- InZrN2 (P4/mmm), fixed YZrN2 cell: PBEsol ΘD (elastic) 435.6 K
- Ba4SbTe2Br (I4/mmm): r2SCAN ΘD (elastic) 173.7 K
- AlBAs2 (R3m): r2SCAN ΘD (elastic) 481.5 K
- MgInAsSe (R3m): r2SCAN ΘD (elastic) 249.1 K
- CoIn (Pm-3m): vdW-DF-cx ΘD (elastic) 316.9 K
- PtCu3Al (Imm2): r2SCAN ΘD (elastic) 344.4 K
- Sc2InO (R-3m): r2SCAN ΘD (elastic) 466.6 K
- SrAu3Ni2 (P6/mmm): r2SCAN ΘD (elastic) 254.8 K
- YNi2TaO6 (R3), on the lattice of ScNi2TaO6: HSE06 ΘD (elastic) 477.8 K
- V2Al (Cmcm): PET-OMat-S (machine-learned potential) ΘD (elastic) 419.5 K
- KInF3 (R-3): PBEsol ΘD (elastic) 206.7 K
- Al10N8AsP (C222): PET-MAD-S 1.6 (machine-learned potential) ΘD (elastic) 735.1 K
- Rh3AgCu2Al2 (Pmmm): r2SCAN ΘD (elastic) 407.1 K
- PbSi4 (Imm2): PBEsol ΘD (elastic) 356.4 K
- SrRh2Si2 (I4/mmm): r2SCAN ΘD (elastic) 417.2 K
- KScTe2 (R-3m): AM05 ΘD (elastic) 214.6 K
- La3AuO6 (P2/m): PBEsol ΘD (elastic) 334.0 K
- Li2MgSnTe4 (I-4): PBEsol ΘD (elastic) 150.6 K
- MgHf3Ir2NiIn2 (Amm2): r2SCAN ΘD (elastic) 275.1 K
- YRu (P63/mmc): HSE06 ΘD (elastic) 289.8 K
- Sc5Sn4 (C2/m): PBEsol ΘD (elastic) 311.1 K
- NbNi2Al (P4/mmm), fixed NbPd2Al cell: PBEsol ΘD (elastic) 376.6 K; vs experiment: unstrained NbNi2Al (Fm-3m): Debye temperature = 280 K (calorimetric, low-temperature specific heat)
- NaLiPb2S3 (Cm): PBEsol ΘD (elastic) 193.8 K
- Ti2SbBi (R-3m): r2SCAN ΘD (elastic) 269.0 K
- WRh2Al (P4/mmm): HSE06 ΘD (elastic) 495.1 K
- CoAg4Ni3 (Pm): PET-OMat-S (machine-learned potential) ΘD (elastic) 263.9 K
- CoRhAs2 (P21/m): PBEsol ΘD (elastic) 399.1 K
- CaBePH (P3m1): PBEsol ΘD (elastic) 684.4 K
- ordered Na0.25Li0.75O (P-1), ordering with P-1 symmetry, 56% of pairs unlike: SevenNet-0+D3(BJ) (machine-learned potential) ΘD (elastic) 479.7 K
- Cu4Ag2Al9 (C2/m): EAM (force field) ΘD (elastic) 357.1 K
- Au2NiSn (P4/mmm): PBEsol ΘD (elastic) 172.2 K
- Au2SiSe3 (Cc): r2SCAN ΘD (elastic) 157.7 K